Computed values

1. SnCo$_2$Ti [P4/mmm, tetragonal], -0.5% biaxial strain in the (001) plane: DFT-r2SCAN electronic density of states near the Fermi level (within about 0.2 eV) 0.199 states/eV per atom, Fermi velocity averaged over the Fermi surface 5.562 10⁵ m/s, spin polarization ratio near the Fermi energy 78.80 %, largest local magnetic moment (spin contribution) 1.284 μB, E$_{strained}$ − E$_{unstrained}$ 0.636 meV atom⁻¹, average in-plane stress (tensile positive) -1.444 GPa [measured: unstrained SnCo2Ti (Fm-3m): ordered moment = 1.03 μB (for Co, Moment per Co)]